zinc-blende gallium mononitride, (110) facet, 8.0 Å slab
functional: DFT (LDA)
EA: 4.54 eV
expt.: GaN (P63mc): electron affinity = 4.11 eV

Li3Cl2I in I4/mmm, no. 139, (110) facet, 11.0 Å slab
functional: PBE0@PBE
EA: 0.96 eV

zinc-blende indium monoantimonide in F-43m, no. 216, (110) facet, 11.7 Å slab
functional: r2SCAN+rVV10
EA: 4.01 eV
expt.: electron affinity = 4.59 eV (single crystal, (110) face, photoelectric threshold minus gap)

theta-aluminum(III) oxide in C2/m, no. 12, (110) facet, 5.7 Å slab
functional: DFT-PBE
EA: 3.29 eV
expt.: Al2O3 (phase not stated): electron affinity = 1.35 eV

CdPbTe2 in R-3m, no. 166, (11-20) facet, 6.6 Å slab
functional: DFT-PBEsol
EA: 4.57 eV

Al5PAs4 in I-4m2, no. 119, (100) facet, 4.0 Å slab
functional: DFT-PBEsol
EA: 3.77 eV

TiO2 (titanium(IV) oxide), (001) slab, thickness ≈ 9 Å, Se substituted for the outermost O
functional: DFT-PBE
EA: 4.97 eV

CdSiBi2 in I-42d, no. 122, (110) facet, 4.6 Å slab
functional: DFT (r2SCAN)
EA: 4.20 eV

2H-SiGe, (11-20) facet, hydrogen-terminated film, 5.9 Å thick
functional: DFT-PBE
EA: 2.91 eV

ferroelectric lithium metatantalate in R3c, no. 161, (11-20) facet, 7.7 Å slab
functional: DFT-PBE
EA: 3.99 eV

Rh2O3(II)-type diindium trioxide, (100) facet, 4.0 Å slab
functional: DFT-PBE
EA: 5.18 eV
expt.: In2O3 (Ia-3): electron affinity = 4.5 eV

ScInCu2O4 in P-3m1, no. 164, (11-20) facet, 8.1 Å slab
functional: DFT (r2SCAN)
EA: 3.59 eV

CsBiF6 (caesium hexafluorobismuthate) in R-3, no. 148, (11-20) facet, 4.0 Å slab
functional: DFT-PBEsol
EA: 5.84 eV

AsP in R3m, (11-20) surface, 5.4 Å film
functional: revTPSS
EA: 4.71 eV

BN (boron nitride) in Fmm2, no. 42, free-standing 2D crystal, 2 ML
functional: HSE06@PBE
EA: 1.15 eV
expt.: BN (cubic, F-43m): electron affinity = -0.3 eV

Ga2TeS, free-standing 2D crystal
functional: DFT (LDA)
remark: doubtful
EA: 4.24 eV

SnGeSSe in Pm, no. 6, free-standing 2D crystal, 1 monolayer
functional: DFT-PBE
remark: doubtful
EA: 3.86 eV

RbNaF2 in P4/mmm, (110) surface, 10.6 Å film
functional: HSE06@PBE
EA: 0.78 eV

GaSc2N3 in P-3m1, no. 164, (10-10) facet, 10.9 Å slab
functional: PW91
EA: 3.04 eV

rhombohedral indium(II) selenide, free-standing 2D crystal, 3 ML
functional: PBE+D3(BJ)
EA: 4.71 eV
expt.: InSe (layered, R3m): electron affinity = 4.45 eV (few layers)

Cd2MgPAs in P3m1, no. 156, (11-20) facet, 6.3 Å slab
functional: DFT (LDA)
EA: 5.05 eV

HfSSe in C2/m, sheet, 5 layers
functional: r2SCAN+D3(BJ)
EA: 5.14 eV

Ga2TeSe in P-3m1, no. 164, free-standing 2D crystal, 2 ML
functional: PBE0@PBE
EA: 3.70 eV

WSSe, neutral S vacancy (site 2 of 3) in a sheet, 27-atom cell
functional: DFT-PBE
remark: doubtful
EA: 4.34 eV

SiO2 (silicon(IV) oxide), (0001) slab, thickness ≈ 7 Å, S substituted for the outermost O
functional: PBEsol+D3(BJ)
EA: 4.42 eV

3C-SiC in F-43m, (110) surface, 7.7 Å film, hydrogen-capped
functional: PBE0@PBE
EA: 2.39 eV

PaYO4 in I41/amd, no. 141, (110) facet, 5.7 Å slab
functional: r2SCAN0
EA: 0.71 eV

HfTiO4 (hafnium titanate) in P2/c, no. 13, (001) facet, 5.0 Å slab
functional: DFT-PBEsol
EA: 3.24 eV

BiAs2Sb3Se4Te5, free-standing 2D crystal
functional: r2SCAN+rVV10
remark: doubtful
EA: 4.20 eV

brucite H2MgO2 in P-3m1, sheet, 1 layer
functional: rVV10
EA: 1.36 eV

Al4GaP5 in I-4, no. 82, (100) facet, 13.0 Å slab
functional: DFT-PBE
EA: 4.70 eV

β-trigermanium tetranitride, (0001) facet, 6.2 Å slab
functional: DFT (LDA)
EA: 5.00 eV